## SbSeI (Pnma), Br(I), 1-in-8 replacement
PBE+D3(BJ) results
a-axis lattice constant: 8.608 Å
b: 4.095 Å
unit-cell parameter c: 10.36 Å
avg. dopant–NN distance (2 neighbors): 2.978 Å
relative change in volume per atom: -0.901 %

## FeCoNi (I4mm), (100) face, 6.1 Å thick film
EAM (force field) results
specific surface energy: 2.02 J/m²

## Cs4NBr (P-43m)
PBE0 results
calculated band gap Eg: 0.52 eV

## ZrN (P63/mmc), (10-10) face, 11.0 Å thick film
rev-vdW-DF2 results
calculated band gap Eg: 0.00 eV
expt.: bulk ZrN (Fm-3m): band gap 0 eV (a metal, no gap)

## Fe2RhCo (P4/mmm), (110) face, 8.2 Å thick film
DFT-PBEsol results
magnetization M: 2.14 Bohr magnetons per atom

## stishovite (SiO2), (100) face, 6.3 Å thick film
r2SCAN+rVV10 results
calculated Eg (direct): 5.456 eV
expt.: bulk SiO2 (P42/mnm): optical gap 8.75 eV (single crystal, 290 K, optical absorption threshold)

## V2RuCoSi2 (Pmn21)
DFT-PBE results
a-axis lattice constant: 3.681 Å
b: 6.025 Å
unit-cell parameter c: 6.994 Å
calculated density: 6.810 g/cm3
mean nearest-neighbour (NN) spacing: 2.380 Å
shortest interatomic distance: 2.292 Å

## Al2NAs (P3m1)
DFT-PBE results
calculated band gap Eg: 0.00 eV

## RuNi (R-3m), (10-10) face, 4.5 Å thick film
PW91 results
remark: doubtful: it includes the strain energy of another functional's geometry
specific surface energy: 2.65 J/m²

## half-Heusler ZrPdSn
PET-OMat-S (machine-learned potential) results
mean atomic volume: 21.7 Å3/atom
expt.: volume 21.05 Å³/atom (diffraction)

## TaTe4 (P4/mcc)
SevenNet-0 (machine-learned potential) results
heat of formation: -0.31 eV per atom

## Mg2Ag (I4/mmm), (001) face, 5.0 Å thick film
SevenNet-0 (machine-learned potential) results
specific surface energy: 0.50 J/m²